Cs2PdC2 (P-3m1): calculated and measured properties

### Volume
| source | value | notes |
|---|---|---|
| PET-OMAD-S+D3(BJ) (machine-learned potential) | 26.86 Å³/atom | calculated |
| DFT (r2SCAN) | 29.48 Å³/atom | calculated |
| PBE+rVV10L | 29.29 Å³/atom | calculated |
| MACE-MPA-0 (machine-learned potential) | 29.88 Å³/atom | calculated |
| PET-OMAD-S (machine-learned potential) | 28.21 Å³/atom | calculated |
| DFT (LDA) | 26.84 Å³/atom | calculated |
| r2SCAN+D3(BJ)-ATM | 29.01 Å³/atom | calculated |
| DFT (PBEsol) | 28.28 Å³/atom | calculated |
| hybrid DFT (HSE06) | 29.86 Å³/atom | calculated |
| rSCAN | 29.53 Å³/atom | calculated |
| DFT (PBE) | 30.28 Å³/atom | calculated |
| PET-MAD-S 1.6 (machine-learned potential) | 29.36 Å³/atom | calculated |
| PET-MAD-S 1.6+D3(BJ) (machine-learned potential) | 28.7 Å³/atom | calculated |
| PET-OMat-S+D3(BJ) (machine-learned potential) | 29.22 Å³/atom | calculated |
| measured | 29.02 Å³/atom | diffraction |

### Lattice constant a
| source | value | notes |
|---|---|---|
| DFT (LDA) | 5.458 Å | calculated |
| DFT (PBE) | 5.74 Å | calculated |
| hybrid DFT (HSE06) | 5.706 Å | calculated |
| DFT (r2SCAN) | 5.674 Å | calculated |
| DFT (PBEsol) | 5.588 Å | calculated |
| measured | 5.633 Å | X-ray powder diffraction |
| measured | 5.624 Å | diffraction |

### Highest zone-center phonon (calculated without LO-TO splitting)
| source | value | notes |
|---|---|---|
| DFT (PBEsol) | 1824 cm⁻¹ | calculated |
| PET-OMAD-S (machine-learned potential) | 1821 cm⁻¹ | calculated |
| DFT (PBE) | 1814 cm⁻¹ | calculated |
| PET-OMat-S (machine-learned potential) | 1829 cm⁻¹ | calculated |
| PBE+rVV10L | 1815 cm⁻¹ | calculated |
| DFT (r2SCAN) | 1860 cm⁻¹ | calculated |
| DFT (LDA) | 1862 cm⁻¹ | calculated |
| measured | 1841 cm⁻¹ | powder, Raman |